Calculated properties

compound  space group  system  experiment  method  remark  result
Ta8Co  I4/mmm  -3% biaxial strain in the (001) plane  -  DFT-LDA  -  density of states within about 0.2 eV of the Fermi energy 0.812 states/eV per atom
Co3Ni5  I-4m2  -  -  HSE  -  theoretical energy band gap 0.00 eV
La2AgAuIn4  Amm2  -  -  HSE  -  softest optical mode frequency at q = 0 (negative if unstable) 50.88 cm^-1
Zr3B2  P4/mbm  -  -  r²SCAN  -  bulk modulus B 149 GPa
Au2Bi2O2SSe  P4mm  constrained to the Ag2Bi2O2SSe lattice  -  GW (G0W0@r²SCAN)  -  theoretical energy band gap 0.39 eV
NiRu7  P-6m2  -1.5% equibiaxial strain in (10-10), other strain components zero  -  SCAN  -  density of states within about 0.2 eV of the Fermi energy 1.019 states/eV per atom
NdAlSi2  P-3m1  -  -  GGA-PBEsol  -  magnetization M 0.85 μ_B/atom
VCrB2  Amm2  +2.25% biaxial strain in the (001) plane  -  rev-vdW-DF2  -  density of states within about 0.2 eV of the Fermi energy 0.595 states/eV per atom; mean Fermi velocity ⟨vF⟩ 3.341 10⁵ m/s
Sn2S3Se  P3m1  +2% biaxial strain in the (0001) plane  -  rev-vdW-DF2  -  electron band mass 0.34 m₀
kesterite Ag2ZnSiS4  -  -  -  r²SCAN  -  mean atomic volume 20.8 Å^3/atom
Li5HCl4  I4/mmm  -  -  PET-MAD-S 1.6 (machine-learned potential)  -  bulk modulus B 32 GPa
Li8SnGeO8  Amm2  shear strain of +3% between the [010] and [001] directions  -  r²SCAN  -  theoretical energy band gap 3.94 eV
ZrPt6Cu  P4/mmm  -  -  EAM (force field)  without LO-TO splitting  highest-frequency Γ mode without LO–TO splitting 199 cm^-1
Zr4Fe7Ge6  Im-3m  +1.5% (001) biaxial strain  -  PBEsol+DMFT  -  maximum long-time d-shell magnetic moment in the paramagnetic phase 1.134 Bohr magnetons; maximum instantaneous local moment of a d shell 2.052 Bohr magnetons; mass enhancement factor 2.458
VNb2S3Se3  P3m1  constrained to the TaNb2S3Se3 lattice  -  r²SCAN+SOC  -  magnetization M 0.12 μ_B/atom
TiNbGe2Si2  C2  ε_[010] = -2.4%, uniaxial  -  r²SCAN  -  maximum distance from Ti to its first-shell neighbors 3.274 angstrom; mean ε_trans 0.265 %
CaCuAuGeS4  C2  -  -  AM05  doubtful: it includes the strain energy of another functional's geometry  ΔHf -0.62 eV per atom
W3Se2Te4  P-6m2  +2% equibiaxial strain in (0001), other strain components zero  -  N12-SX  -  theoretical Eg (direct) 0.444 eV
CrGeF4  C2/c  pressure: 3 GPa  -  BEEF-vdW  -  theoretical energy band gap 0.46 eV
In3NAsSb  Cm  Cm-ordered, unlike-pair fraction 33%  -  GGA-PBEsol  -  a 7.054 angstrom; length of lattice vector b 4.100 angstrom; lattice constant c 10.53 angstrom; density 6.053 g/cm^3; average nearest-neighbour interatomic distance 2.435 angstrom
C20H10N4O2  P-1  pressure: 1 GPa  C20H10N4O2 (P-1) at ambient pressure: volume = 10.30 Å³/atom (296 K, diffraction)  rVV10  -  mean atomic volume 9.4 Å^3/atom
NiAuPd3Ag  P-6m2  -  -  PET-OMat-S (machine-learned potential)  -  ΔHf 0.11 eV per atom
CsSnI2Br  Pmmm  -  -  r²SCAN  -  mean atomic volume 44.3 Å^3/atom
TiPdAu6  C2/m  ε_[100] = -1%, uniaxial  -  r²SCAN  -  a 8.900 angstrom; length of lattice vector b 4.119 angstrom; lattice constant c 8.332 angstrom; density 16.42 g/cm^3; average nearest-neighbour interatomic distance 2.833 angstrom; minimum first-shell distance around Ti 2.840 angstrom
LiLu2NbO6  P21/c  constrained to the LiLa2NbO6 lattice  -  DSH  -  theoretical Eg (direct) 6.535 eV
rhombohedral S  R-3  -2.25% (11-20) biaxial strain  unstrained S (orthorhombic, Fddd): band gap = 2.6 eV  GW (G0W0@PBEsol)  -  theoretical energy band gap 3.64 eV
Pb5ZnSe6  C2/m  -  -  DFT-LDA  -  theoretical Eg (direct) 0.568 eV
Al2Ge2O7  C2/c  -  volume = 11.39 Å³/atom (diffraction)  r²SCAN  -  mean atomic volume 11.5 Å^3/atom
Li2ZnSiO4  C2/m  -  -  rigid-ion Morse (force field)  -  polycrystalline shear modulus in the Voigt-Reuss-Hill approximation 78.83 GPa; E_Hill 201.9 GPa; VRH Poisson's ratio 0.281; speed of sound (longitudinal, polycrystalline) 7.797 km/s; vt (polycrystal) 4.304 km/s; θD from the mean sound velocity 703.6 K
C5H5BrClN  Pca21  at 1 GPa  -  DFT-LDA  -  theoretical Eg (direct) 2.657 eV
Ca2CoNi3  C2/m  +1.2% uniaxial strain along [010]  -  HSE12  -  magnetization M 0.15 μ_B/atom
Fe2Ir2Pd3  R3m  -  -  HSE  -  theoretical energy band gap 0.00 eV